Calculated properties

HSE06 hybrid DFT predicts that ReMn₂Ga (Fm3̄m) (remark: doubtful: the cells may be in different spin or electronic states, so their differences needn't come from the stated change) has a DOS near E_F (about ±0.2 eV) of 0.237 states/eV per atom and a Fermi-surface average of v_F of 3.511 10⁵ m/s. GGA-PBEsol predicts that wurtzite GaAs (P63mc) has a frequency of the highest optical mode at Γ in the computed cell of 263.7 1/cm. r2SCAN meta-GGA gives B20 ReSi a cell volume per atom of 13.6 Å³ per atom. When ReSi (P213) is measured, the volume is 13.61 Å³/atom (diffraction). SOGGA gives Lu6TeS12 (R-3) a cell volume per atom of 21.8 Å³ per atom. PET-OMat-S (machine-learned potential) predicts that ordered MgSi₀.₅Ge₀.₅P₂ (I4̄) has a cell volume per atom of 21.9 Å³ per atom. SOGGA gives BaRhAl₆ (P4/mmm) a DOS near E_F (about ±0.2 eV) of 0.367 states/eV per atom. r2SCAN+D3(BJ) gives Hf2SnPtSe8 (P2/m) (+1.2% uniaxial strain along [100]) a frequency of the lowest Γ-point optical mode (negative values denote imaginary frequencies) of -53.65 1/cm. GGA-PBEsol gives Sr₂MgS₃ (P3̄m1) a cell volume per atom of 23.3 Å³ per atom. vdW-DF3-opt1 predicts that BSi₂P (I4̄2d) (under an applied pressure of 4 GPa) has a frequency of the lowest Γ-point optical mode (negative values denote imaginary frequencies) of 195.4 1/cm. HSE06+D3(BJ) gives ZrNb₂Se₄Te₂ (P3m1) a DOS near E_F (about ±0.2 eV) of 0.469 states/eV per atom. r2SCAN meta-GGA predicts that ferroelectric LiNbO3 (R3c) (+3.6% shear strain between [0001] and [1-100]) (remark: without LO-TO splitting) has a highest-frequency Γ mode without LO–TO splitting of 890 1/cm. In the lab, unstrained LiNbO3 (R-3) shows a highest zone-centre phonon of 738 cm⁻¹ (powder, Raman scattering). PET-OMat-S (machine-learned potential) predicts that ordered InAs₀.₂₅P₀.₇₅ (Cm) has a VRH shear modulus G of 29.43 GPa, an E_VRH of 74.84 GPa, a frequency of the highest optical mode at Γ in the computed cell of 302.4 1/cm, an energy relative to the composition-weighted average of InP and InAs in their P63mc forms of 5.779 meV per atom, a ν_VRH of 0.271 and an empirical Vickers hardness estimate of 4.444 GPa.